{"compound": "gamma-TiCu", "space_group": "No. 129", "system": "+1.5% [110] uniaxial strain", "method": "DFT-r2SCAN", "cell length a [Å]": 3.128, "c lattice constant [Å]": 5.826, "crystal density [g/cm³]": 6.493, "average nearest-neighbor distance [Å]": 2.578, "shortest Ti–X distance (X in the first shell) [Å]": 2.617, "mean transverse strain ε_trans [%]": -0.396, "measured": "unstrained TiCu (amorphous): density 6.25 g/cm³; unstrained TiCu (TiCu type (B11), P4/nmm): a = 3.11 Å (Ti-rich side)"}
{"compound": "GeSi4", "space_group": "No. 160", "method": "DFT-PBEsol", "cell length a [Å]": 3.873, "c lattice constant [Å]": 47.40, "crystal density [g/cm³]": 2.993, "average nearest-neighbor distance [Å]": 2.360, "shortest Si–X distance (X in the first shell) [Å]": 2.348, "longest Si bond length in the first coordination shell [Å]": 2.401}
{"compound": "Ni2InSb", "space_group": "No. 31", "system": "+1.5% [010] uniaxial strain", "method": "DFT-PBE", "cell length a [Å]": 3.812, "b lattice parameter [Å]": 6.244, "c lattice constant [Å]": 5.724, "crystal density [g/cm³]": 8.629, "average nearest-neighbor distance [Å]": 2.585, "shortest Ni–X distance (X in the first shell) [Å]": 2.524}
{"compound": "GeSb2Te4", "space_group": "No. 119", "system": "under 3 GPa pressure", "method": "DFT-PBEsol", "cell length a [Å]": 5.917, "c lattice constant [Å]": 11.61, "crystal density [g/cm³]": 6.754, "average nearest-neighbor distance [Å]": 2.908, "avg. 1NN shell distance (Te site) [Å]": 2.956, "measured": "GeSb2Te4 (stable, layered, R-3m) at ambient pressure: density 6.467 g/cm³ (calculated from lattice parameters)"}
{"compound": "LaSbTe", "space_group": "No. 129", "system": "(110) biaxial strain, ε = +1.6%", "method": "DFT-PBE", "cell length a [Å]": 4.447, "c lattice constant [Å]": 9.796, "crystal density [g/cm³]": 6.659, "average nearest-neighbor distance [Å]": 3.201, "shortest Te–X distance (X in the first shell) [Å]": 3.247, "longest Te bond length in the first coordination shell [Å]": 3.440, "measured": "unstrained LaSbTe (P4/nmm): a = 4.44 Å"}
{"compound": "InGa4As5", "space_group": "No. 82", "method": "DFT-PBEsol", "cell length a [Å]": 9.081, "c lattice constant [Å]": 5.749, "crystal density [g/cm³]": 5.382, "average nearest-neighbor distance [Å]": 2.471}
{"compound": "SrBi2O6", "space_group": "No. 162", "system": "+3% [0001] uniaxial strain", "method": "DFT-PBEsol", "cell length a [Å]": 5.551, "c lattice constant [Å]": 5.506, "crystal density [g/cm³]": 6.798, "average nearest-neighbor distance [Å]": 2.174, "shortest O–X distance (X in the first shell) [Å]": 2.123, "longest O bond length in the first coordination shell [Å]": 2.123, "measured": "unstrained SrBi2O6 (P-31m): a = 5.541, c = 5.34 Å (diffraction)"}
{"compound": "Zn2AsI", "space_group": "P-6m2", "system": "at 1 GPa", "method": "DFT-PBEsol", "cell length a [Å]": 3.859, "c lattice constant [Å]": 6.620, "crystal density [g/cm³]": 6.467, "average nearest-neighbor distance [Å]": 2.681, "shortest I–X distance (X in the first shell) [Å]": 3.011, "longest I bond length in the first coordination shell [Å]": 3.011}
{"compound": "Bi2O2Se", "space_group": "No. 139", "system": "-4.5% [001] uniaxial strain", "method": "DFT-PBEsol", "cell length a [Å]": 3.914, "c lattice constant [Å]": 11.60, "crystal density [g/cm³]": 9.885, "average nearest-neighbor distance [Å]": 2.494, "shortest O–X distance (X in the first shell) [Å]": 2.308, "longest O bond length in the first coordination shell [Å]": 2.308, "measured": "unstrained Bi2O2Se (tetragonal layered, I4/mmm): a = 3.88, c = 12.16 Å"}
{"compound": "stishovite (SiO2)", "method": "DFT-PBEsol", "cell length a [Å]": 4.194, "c lattice constant [Å]": 2.683, "crystal density [g/cm³]": 4.227, "average nearest-neighbor distance [Å]": 1.768, "measured": "a = 4.173, c = 2.672 Å (stishovite, quenched from high pressure, X-ray diffraction), density 4.287 g/cm³ (stishovite, calculated from cell)"}
{"compound": "TaNbGe2Si4", "space_group": "Pmmm", "system": "at 2.5 GPa", "method": "DFT-PBEsol", "cell length a [Å]": 3.543, "b lattice parameter [Å]": 4.505, "c lattice constant [Å]": 7.829, "crystal density [g/cm³]": 7.063, "average nearest-neighbor distance [Å]": 2.616, "avg. NN distance at the Ge site (12 neighbors) [Å]": 2.860}
{"compound": "CoNi3B2", "space_group": "Fmm2", "method": "DFT-PBEsol", "cell length a [Å]": 4.185, "b lattice parameter [Å]": 6.952, "c lattice constant [Å]": 6.965, "crystal density [g/cm³]": 8.412, "average nearest-neighbor distance [Å]": 2.100, "shortest Co–X distance (X in the first shell) [Å]": 2.100}